Calculated properties

Compound & Space group & Case & Method & Remark & Result & experiment \\
\hline
CoNi₂Sn₄ & R3̄m & Fe substitutional on Ni (FeNi), 1 of 8 replaced & HSE06 & doubtful & ΔE_sub -2.03 eV & - \\
ordered Cd₀.₅Zn₀.₅S & Pmm2 & As substitutional on S (AsS) (next to 4 Cd), 1 of 12 replaced & M06-SX & - & calculated widest DOS gap near the Fermi level EF 1.372 eV; calculated electronic gap between occupied and empty levels 0.000 eV & - \\
Zr₅TiN₆ & P6̄ & - & MACE-MPA-0 (machine-learned potential) & - & V/N 12.8 Å^3/atom & - \\
Pd3Ni & P63/mmc & - & SCAN+rVV10 & - & magnetic moment 0.53 Bohr magnetons per atom & - \\
Ba₂Rh₃PdSb₄ & P4̄m2 & neutral Sb monovacancy (VSb) (site 3 of 3), 30-atom supercell & r2SCAN & - & D(E) averaged from about 0.4 eV below to about 0.4 eV above EF 0.541 states/eV per atom & - \\
Y₂Al & Pnma & (010) facet, 5.1 Å thick film & PBEsol & - & D(E) averaged from about 0.2 eV below to about 0.2 eV above EF 1.711 states/eV per atom & - \\
Ba₈Sr₄O₁₁N & C2 & - & LDA & - & calculated widest DOS gap near the Fermi level EF 1.051 eV; calculated electronic gap between occupied and empty levels 0.093 eV & - \\
Co₁₁Pb₄Si & Pm3̄m & - & r2SCAN & doubtful & V/N 13.9 Å^3/atom & - \\
ordered Hf₀.₇₅Ti₀.₂₅Al₂ & R3m & Zr substitutional on Hf (ZrHf) (next to 12 Al, 1 Hf and 3 Ti), 1 of 12 replaced & HSE06 & - & D(E) averaged from about 0.4 eV below to about 0.4 eV above EF 0.255 states/eV per atom & - \\
gamma-TiAl & P4/mmm & Ga substituting for Al, 1 in 16 & r2SCAN & - & cell length a 2.812 Å; unit-cell parameter c 4.054 Å; doped-site bond distance d_avg, averaged over the 12 nearest neighbours 2.826 Å; volume change per atom -0.243 % & - \\
BaCaAsF & - & (101) surface slab, approximately 8 Å thick, indexed in the ordered unit cell, with Pb on the outermost Ca sites & HSE06 & - & IP 3.99 eV & - \\
Sc₂In₂AlN₅ & R3̄m & Hf substitutional on Sc (HfSc), 1 of 8 replaced & HSE06 & - & calculated widest DOS gap near the Fermi level EF 2.352 eV; calculated electronic gap between occupied and empty levels 0.000 eV & - \\
tetragonal SrTiO3 & I4/mcm & - & SCAN0 & - & calculated widest DOS gap near the Fermi level EF 4.436 eV; calculated electronic gap between occupied and empty levels 4.436 eV & band gap 3.26 eV (perovskite, single crystal, 3 K, optical absorption) \\
Ru₂Co₂NiAl₅ & - & (112̄0) surface slab, approximately 8 Å thick, indexed in the ordered unit cell, with Si on the outermost Al sites & PBEsol & - & magnetic moment 0.02 Bohr magnetons per atom & - \\
strontium copper tungstate (Sr₂CuWO₆) & I4/m & - & PBEsol & - & D(E) averaged from about 0.2 eV below to about 0.2 eV above EF 0.176 states/eV per atom; spin polarization P close to the Fermi level -15.64 %; maximum local spin moment 0.558 Bohr magnetons & ordered moment 0.57 μB (for Cu, 3 K, high-flux neutron powder diffraction) \\
TlCuHfSe₃ & Cmcm & neutral Hf interstitial (Hfᵢ), 36-atom supercell, elemental reference states & r2SCAN & - & ΔEf 1.82 eV & - \\
Hf₂TiTaS₂Te₅Se & Pm & - & mBEEF & doubtful: it includes the strain energy of another functional's geometry & Hf₃TaS₂Te₅Se–Ti₃TaS₂Te₅Se mixing energy (Pm endmembers as reference) -7.720 meV atom⁻¹ & - \\
LiSrP & P6̄m2 & (112̄0) facet, 10.6 Å thick film & HISS & - & calculated band gap 1.15 eV & - \\
CsAuS & Cmcm & P substitutional on S (PS), 1 of 8 replaced & HSEsol & - & calculated widest DOS gap near the Fermi level EF 1.308 eV; calculated electronic gap between occupied and empty levels 1.308 eV; total magnetic moment per cell 1 Bohr magnetons; maximum local spin moment 0.289 Bohr magnetons & - \\
Ba₈Au₂P & C2/m & (100) facet, 13.2 Å thick film & r2SCAN & - & mean distance to the closest neighbouring atom 3.186 Å; film thickness measured between the outermost atomic centers 10.95 Å; smallest interatomic separation 3.026 Å & - \\
rock-salt indium(III) arsenide & Fm3̄m & S substitutional on As (SAs), 1 of 16 replaced & MS-PBEl & doubtful: it includes the strain energy of another functional's geometry & ΔE_sub -1.00 eV & - \\
InGa₄Al₃N₈ & P3m1 & - & sX-LDA & - & calculated widest DOS gap near the Fermi level EF 1.843 eV; calculated electronic gap between occupied and empty levels 1.843 eV & - \\
Hf₂VSnSe₈ & P2/m & atomically thin sheet, 2-layer slab & PBEsol+DMFT & not the ground state; doubtful: the cells may differ in a second way, such as a distortion that only some of them made, so their differences needn't come from the stated change & calculated band gap 0.00 eV & - \\
beta-silver gallium oxide & - & (010) facet, 7.1 Å thick film & HSE06 & - & surface energy per unit area 1.05 J/m² & - \\
La₃RhAl₃Ge₂ & P6̄2m & (101̄0) facet, 18.7 Å thick film & r2SCAN+D3(BJ)-ATM+SOC & doubtful: it includes the strain energy of another functional's geometry & surface energy per unit area 1.14 J/m² & - \\
Mg₂AgGaSe₄ & I4̄2m & (100) facet, 6.0 Å thick film & HISS & - & calculated band gap 2.59 eV & - \\
NbMo₅ & C2/m & Hf substitutional on Nb (HfNb), 1 of 6 replaced & HSE06 & doubtful & ΔE_sub 0.32 eV & - \\
diamond cubic silicon & Fd3̄m & substitutional Br (BrSi), 1 of 54 replaced & MACE-MPA-0 (machine-learned potential) & - & ΔE_sub 2.16 eV & - \\
thortveitite-type indium germanate & - & - & HSE06 & - & calculated widest DOS gap near the Fermi level EF 3.889 eV; calculated electronic gap between occupied and empty levels 3.889 eV & band gap 4.43 eV \\
Ir₂Co & C2/m & (100) facet, 9.3 Å thick film & r2SCAN & - & mean distance to the closest neighbouring atom 2.530 Å; film thickness measured between the outermost atomic centers 8.041 Å; smallest interatomic separation 2.504 Å & - \\
Ta₄AlC₃ & P6₃/mmc & Na substitutional on Ta (NaTa) (3-fold site), with 12.5% sodium & HISS & - & D(E) averaged from about 0.4 eV below to about 0.4 eV above EF 0.250 states/eV per atom & - \\
CaOCl & C2/m & atomically thin sheet, 3-layer slab & r2SCAN+D3(BJ) & - & energy of cleavage 0.24 J/m² & - \\